Computed values

Crystal & Space group & Method & Compression modulus [GPa] & measured \\
\hline
Sr$_2$Mg$_2$As$_2$Se & R$\bar{3}$m & r2SCAN & 50 & - \\
BaCu$_2$GeSe$_2$S$_2$ & Ama2 & r2SCAN & 50 & - \\
Y4Hf6Ga2N5 & C2/m & PBEsol & 143 & - \\
Co$_4$Sc$_3$Cr$_2$V$_3$O$_{16}$ & P2$_1$ & r2SCAN & 180 & - \\
Mg$_4$Rh$_4$Pt$_3$Ge$_6$ & Pm$\bar{3}$n & r2SCAN & 151 & - \\
scheelite SrWO$_4$ & I4$_1$/a & r2SCAN & 73 & bulk modulus = 63 GPa (scheelite, powder, ADXRD in diamond-anvil cell) \\
Ir2AgP2Cl & P4/nmm & r2SCAN & 57 & - \\
rhombohedral Bi$_2$Te$_3$ & - & r²SCAN+D4 & 26 & bulk modulus = 37.4 GPa (at room temperature) \\
Mn$_2$Co$_3$IrSi$_2$ & P$\bar{4}$m2 & r2SCAN & 238 & - \\
LiRuAlSi & F-43m & r2SCAN & 154 & - \\
Mn3GaC2 & P63/mmc & r2SCAN & 178 & - \\
Rb$_2$Ti$_2$O$_5$ & C2/m & r2SCAN & 67 & - \\